Computed values

| compound | symmetry | case | functional | remark | result | experiment |
|---|---|---|---|---|---|---|
| Cu2CoCrO4 | C2/m | (001) plane strained biaxially by -1.2% | PBEsol | - | lattice constant a 4.832 Å; lattice constant b 2.852 Å; lattice constant c 11.45 Å; density 6.360 g/cm³; mean distance to the nearest neighbour 1.857 Å; shortest distance from O to its first shell of neighbours 1.833 Å | - |
| Ca2Co4Si2GeSb | Amm2 | - | HISS | - | computed band gap 0.00 eV | - |
| La10PN | P2/m | - | AM05 | doubtful: it includes the strain energy of another functional's geometry | formation energy -0.44 eV/atom | - |
| InGa4Sb5 | R3m | at 3 GPa | PET-OMAD-S (machine-learned potential) | - | volume 28.1 Å³/atom | - |
| Sc4SnO8 | C2/m | - | PBEsol | - | lowest optical phonon at the zone centre (negative if imaginary) 101.6 cm⁻¹; mean electronic relative permittivity 4.142; long-wavelength refractive index (mean over directions) 2.035 | - |
| MgAs2 | I4122 | at 1 GPa | PBEsol | without LO-TO splitting | highest zone-center phonon 310 cm-1 | - |
| InGa2B2P5 | R3m | - | PBEsol | - | bulk modulus 94 GPa | - |
| NiCuAl2 | P3m1 | - | PBEsol | - | density of states within about 0.2 eV of the Fermi level 0.417 states/eV per atom; mean Fermi velocity 5.560 10⁵ m/s; shear modulus (Hill average) 47.13 GPa; Young's modulus (Hill average) 125.5 GPa; elastic constant C11 177.7 GPa; elastic constant C12 92.07 GPa | - |
| RuNiCuAl3 | Amm2 | - | PBEsol | without LO-TO splitting | highest zone-center phonon 389 cm-1 | - |
| TiPtS2Se2 | C2/m | using the SnPtS2Se2 cell parameters | HISS+SOC | - | computed band gap 1.11 eV | - |
| Y2HfAs3 | P-3m1 | - | rev-vdW-DF2 | - | volume 22.7 Å³/atom | - |
| Sr2LaNbO6 | R-3 | using the Ba2LaNbO6 cell parameters | HSE06 | - | computed smallest direct gap 4.836 eV | - |
| Zr2TiRh | P4/mmm | - | PBEsol | - | lowest optical phonon at the zone centre (negative if imaginary) 109.2 cm⁻¹ | - |
| CaSn4 | I4/mmm | - | r2SCAN | - | formation energy -0.08 eV/atom | - |
| In6AlP6Sb | R3m | - | MACE-MPA-0 (machine-learned potential) | without LO-TO splitting | highest zone-center phonon 406 cm-1 | - |
| TiGe3C4 | P3m1 | - | LDA | - | electron effective mass 0.66 m_e | - |
| BaSrAg2Te2F2 | P4mm | - | WC | - | computed band gap 1.27 eV | - |
| RbK3AuICl2 | Pm | - | MACE-MPA-0 (machine-learned potential) | - | shear modulus (Hill average) 6.79 GPa; Young's modulus (Hill average) 17.67 GPa; highest zone-centre vibration of the computed cell 132.7 cm⁻¹; energy of mixing from Rb4AuICl2 and K4AuICl2 in the P2/m structure 3.543 meV/atom; Poisson's ratio (Hill average) 0.301; longitudinal speed of sound in a polycrystal 2.722 km/s | - |
| ordered PbSe0.8Te0.2 | Immm | - | PBEsol | - | formation energy -0.50 eV/atom | - |
| 1T-vanadium disulfide | - | - | LDA | - | density of states within about 0.2 eV of the Fermi level 0.656 states/eV per atom; mean Fermi velocity 3.557 10⁵ m/s; largest spin moment on one atom 0.000 μB | - |
| Rb3YCl6 | R-3 | - | LDA | - | elastic constant C11 39.34 GPa; elastic constant C12 25.41 GPa; elastic constant C13 12.61 GPa; elastic constant C33 16.38 GPa; elastic constant C44 0.27 GPa | - |
| ordered BaTe0.25Se0.75 | R-3m | - | RS-DDH+SOC | - | computed smallest direct gap 3.034 eV | - |
| Hf2ZrVN2 | Pm | using the Hf2TiVN2 cell parameters | HSE06 | - | computed band gap 0.00 eV | - |
| alpha-AgGaO2 | R-3m | -1% uniaxial strain along [11-20] | HSE06 | without LO-TO splitting | highest zone-center phonon 677 cm-1 | unstrained AgGaO2 (3-layer polytype, R-3m): highest zone-centre phonon = 674 cm⁻¹ (powder, Raman) |
| Rb2NaCaF6 | Fm-3m | at 6 GPa | HISS | - | volume 15.6 Å³/atom | - |
| Zr3SnO8 | I-42m | - | PBEsol | - | static dielectric constant 62.6 | - |
| Y2Sc2InN5 | Immm | - | LDA | doubtful: it includes the strain energy of another functional's geometry | formation energy -1.69 eV/atom | - |
| IrRuCu2Al4 | Cmm2 | - | HSE06 | - | density of states within about 0.2 eV of the Fermi level 0.280 states/eV per atom | - |
| Si3C | R-3m | - | BEEF-vdW | - | volume 15.0 Å³/atom | - |
| Mo6As5P | P-62m | - | r2SCAN | - | volume 15.9 Å³/atom | - |
| ScInAlN3 | P3m1 | +2% biaxial strain in the (0001) plane | QSGW | - | computed smallest direct gap 3.833 eV | - |
| ZrGe2O6 | P-31m | +6.75% [11-20]/[0001] shear strain | r²SCAN+D3(BJ)-ATM | - | static dielectric constant 24.3 | - |